Simulation summary

compound; space group; case; functional; remark; result; lab value
rhombohedral CsLaSeTe; R3m; -; GGA-PBEsol; -; elastic Debye temperature 175.7 K; -
orthorhombic Ge₃Si₆Sn; Imm2; -; r²SCAN; doubtful: the gap is so narrow that the bands may be inverted; hole mass (harmonic mean over directions) 0.173 m_e; -
Sc2IrZn; Fm-3m; -; r²SCAN; -; volume 17.4 Å³/atom; -
tetragonal CuLaSe; P4/nmm; on the lattice of LaAuSe; HSE06; -; calculated band gap 0.00 eV; -
orthorhombic Ni₃Ta; -; -; MS1; -; formation energy -0.34 eV/atom; -
USb2; P4/nmm; +1.5% uniaxial strain along [110]; HSE06; -; "density of states within about 0.4 eV of the Fermi level 0.326 states/eV per atom; largest spin moment on one atom 2.030 μB"; unstrained USb2 (P4/nmm): ordered moment 1.88 μB (for U)
tetragonal LaPbPd₆; P4/mmm; -; r²SCAN; -; formation energy -0.56 eV/atom; -
rhombohedral MgNdOP; R-3m; -0.8% biaxial strain in the (11-20) plane; HSE06; -; magnetic moment 0.75 μB/atom; -
tetragonal Cr₂CuNi; P4/mmm; -; r²SCAN; -; formation energy 0.17 eV/atom; -
TiMoS2Se2; P3m1; -1.5% uniaxial strain along [11-20]; HSE06+D3(BJ); -; volume 18.3 Å³/atom; -
monoclinic Fe₅Mn₂Ni₃; P2/m; -; MEAM (force field); -; bulk modulus 166 GPa; -
orthorhombic Al₃As₄Ga₄N₃; Imm2; -; r²SCAN; doubtful; hole mass (harmonic mean over directions) 0.180 m_e; -
orthorhombic BaCaO₆Ti₂; Pmm2; -; r²SCAN; -; volume 12.3 Å³/atom; -
tetragonal Ag₃Hf; P4/nmm; -; GGA-PBEsol; -; formation energy -0.03 eV/atom; -
InGa3PSb3; Pmm2; -; r²SCAN; -; "lattice constant a 4.281 Å; lattice constant b 8.620 Å; lattice constant c 6.046 Å; density 5.360 g/cm³; mean distance to the nearest neighbour 2.559 Å"; -
hexagonal NbTe₂ (niobium ditelluride); P-6m2; -3% uniaxial strain along [1-100]; HSE06+D3(BJ); -; "density of states within about 0.4 eV of the Fermi level 0.584 states/eV per atom; energy relative to the unstrained cell 8.419 meV/atom; uniaxial stress, positive in tension -3.714 GPa"; -